monoclinic Mn₃SiN₄ (P2₁) by DFT-r2SCAN => highest magnetic moment on any atom 3.37 μB, spontaneous magnetization 0.00 T, magnitude of the spin polarization at the Fermi level 0.0 %
trigonal LaAgCd₂Te₄ (P3m1) by r2SCAN+rVV10 => E_form -0.83 eV per atom
tetragonal MgZnTe₂ (I4̄2d) by DFT-PBE => mass density 4.48 g/cm^3, ΔE vs. competing phases 12 meV/atom, cohesive energy 2.52 eV per atom
triclinic BaSn₂S₅ (P1) by r2SCAN+rVV10 => mass density 4.03 g/cm^3, cohesive energy 4.01 eV per atom [measured: BaSn2S5 (orthorhombic): density 4.407 g/cm³ (single crystal, X-ray diffraction)]
NaHF(BF4) (P-1) by DFT-r2SCAN => E_form -2.79 eV per atom
rhombohedral CaLa₃As₃ (R3c) by DFT-r2SCAN => net magnetization 0.00 μ_B/atom
high-temperature trivanadium pentoxide (C2/c) by DFT-r2SCAN => highest magnetic moment on any atom 1.43 μB, spontaneous magnetization 0.72 T, magnitude of the spin polarization at the Fermi level 100 %, energy of the lowest non-ferromagnetic order relative to the ferromagnetic state 48 meV per magnetic atom [measured: V3O5 (P2/c): ordered moment 1.05 μB (for V, 1.5 K, neutron powder diffraction)]
orthorhombic LuFeC₂ (Amm2) by DFT-r2SCAN => net magnetization 0.42 μ_B/atom